formula	symmetry	system	experiment	theory	remark	result
CdZnSb4	F222, No. 22	-	-	r2SCAN+rVV10	without LO-TO splitting	highest optical phonon frequency at Γ 179 cm⁻¹
InBi2Te	R-3m, No. 166	-	-	r2SCAN+rVV10, for the best-conducting or the mean polarisation	-	lowest plasmon energy for the most conductive or the average polarisation 5.32 eV
KAuI3	C2/m, No. 12	-	-	r2SCAN+rVV10	-	magnetization M 0.0 Bohr magnetons per atom
Rb2SbF5	Cmcm	-	-	r2SCAN meta-GGA	without LO-TO splitting	highest optical phonon frequency at Γ 541 cm⁻¹
In2O2(C4O4)	C2/m, No. 12	-	-	r2SCAN+rVV10	-	E_form -0.9 eV per atom
LiZnPS4	I-4, No. 82	-	band gap = 3.38 eV (powder, optical gap)	r2SCAN+rVV10	-	calculated bandgap 3.0 eV
InI2F	I4/m, No. 87	-	-	r2SCAN+rVV10	-	magnetization M 0.0 Bohr magnetons per atom
RbSCN	Cm	-	-	HSE06 hybrid DFT	-	calculated bandgap 5.4 eV
InC2N3	Pm	-	-	optB86b-vdW	-	mean atomic volume 17 Å³/atom
Li4HfTe4	P2/m, No. 10	-	-	r2SCAN meta-GGA	-	low-frequency dielectric constant 23
HgCd	P6/mmm, No. 191	-	-	r2SCAN meta-GGA	-	mean atomic volume 25 Å³/atom
KLuS2	R-3m, No. 166	-	-	HSE06+D3	-	calculated smallest valence-to-conduction band separation at the same k-point 4.15 eV; theoretical density 4.88 g/cm³; formation energy with respect to competing phases -208 meV per atom
Na3VSeS3	Cmc21	-	-	HSE06 hybrid DFT	-	calculated smallest valence-to-conduction band separation at the same k-point 1.69 eV
LiBa2CuAs2	P-6m2	-	-	r2SCAN meta-GGA	-	magnetization M 0.0 Bohr magnetons per atom
CaSnI4	Pmm2	-	-	optB86b-vdW	-	E_form -1.0 eV per atom
NaLaSe2	R-3m	temperature: 300	-	Boltzmann equation in PET-MAD, on a structure that the potential relaxed and DFT didn't	-	orientationally averaged κph at T = 300 K from the BTE with MLIP force constants 2.80 W/(m K); largest principal value of the lattice thermal conductivity tensor at 300 K (machine learning interatomic potential, phonon BTE) 3.59 W/(m K); lattice thermal conductivity along the least conductive direction at 300 K (BTE, machine-learned potential) 1.23 W/(m K); κph anisotropy ratio (max/min, 300 K, MLFF + BTE) 2.92; orientation-averaged phonon thermal conductivity at 300 K excluding phonon-isotope scattering (BTE with MLIP force constants) 2.84 W/(m K); avg. phonon linewidth/frequency (300 K, BTE, ML potential) 2.2 %
CaPt3P	P4/nmm, No. 129	wavelength: 800, thickness: 10	-	PBEsol, from the optical spectrum	-	ħω_p (Drude) 3.66 eV
Cs2SnGeBr6	P21/m	-	-	a learned potential, harmonic, on a structure that the potential relaxed and DFT didn't	-	lowest Γ-point optical phonon frequency from a machine-learned potential (negative if imaginary) 19 cm⁻¹; highest zone-centre mode wavenumber from an ML force field neglecting LO/TO splitting 219 cm⁻¹; lowest cell-doubling zone-boundary phonon frequency (MLIP, imaginary modes shown as negative) 11 cm⁻¹; wavenumber of the largest imaginary mode from a machine-learned force field (written as negative, 0 if absent) 0 cm⁻¹; phonon ω_max (MLIP) 226 cm⁻¹; ⟨ωph⟩ (ML potential) 84 cm⁻¹
KCa3NbN4	I41/a, No. 88	-	-	r2SCANh	-	mean atomic volume 18 Å³/atom
CaNb2AlC2	P63/mmc	-	-	r2SCAN meta-GGA	-	E_form -0.3 eV per atom
Li2GeS3	C2/m, No. 12	-	-	r2SCAN meta-GGA	-	bulk modulus 36 GPa
wolframite-type MgWO4	P2/c, No. 13	-	band gap = 4.06 eV (wolframite, direct, optical absorption)	HSE06 hybrid DFT	-	calculated smallest valence-to-conduction band separation at the same k-point 4.94 eV
BiInSe3	R-3m, No. 166	-	BiInSe3 (alloy, R-3m): band gap = 0.85 eV (film, optical)	r2SCAN+rVV10	-	calculated bandgap 0.1 eV
TiCrC2	R-3m, No. 166	-	-	r2SCAN meta-GGA	-	theoretical density 5.45 g/cm³; formation energy with respect to competing phases 67 meV per atom; atomization energy per atom 6.27 eV per atom; N(EF) 0.49 per eV per atom
CaHF	Pnma, No. 62	-	-	r2SCAN meta-GGA	-	ion-clamped dielectric constant (r²SCAN) 3.03
Ni2CuBe2	I4mm	-	-	r2SCAN meta-GGA	-	mean atomic volume 9 Å³/atom
Li8O3	I4/mmm	-	-	r2SCAN meta-GGA	-	theoretical density 1.64 g/cm³; atomization energy per atom 3.40 eV per atom; N(EF) 0.062 per eV per atom
LaYSi2	Cmcm, No. 63	-	-	r2SCAN meta-GGA	-	E_form -0.8 eV per atom
Dy2Hg2Sn	Immm, No. 71	-	-	r2SCAN meta-GGA	-	E_form -0.5 eV per atom
PaPtP	P63/mmc	-	-	PBEsol, from the Fermi surface	-	average plasma frequency 1.59 eV
MgAl2C2	P63/mmc, No. 194	-	-	r2SCAN meta-GGA	-	Fröhlich coupling constant for electrons 0.71; large electron polaron binding energy 46.2 meV; Fröhlich hole–LO-phonon coupling constant α 1.02; hole Fröhlich polaron binding energy E_pol 66.6 meV; average LO phonon energy 64 meV; ε∞ (polaron model input) 7.52
ThHg	P4/mmm	-	-	r2SCAN meta-GGA	-	theoretical density 13.28 g/cm³; formation energy with respect to competing phases 1 meV per atom; atomization energy per atom 3.49 eV per atom; N(EF) 0.88 per eV per atom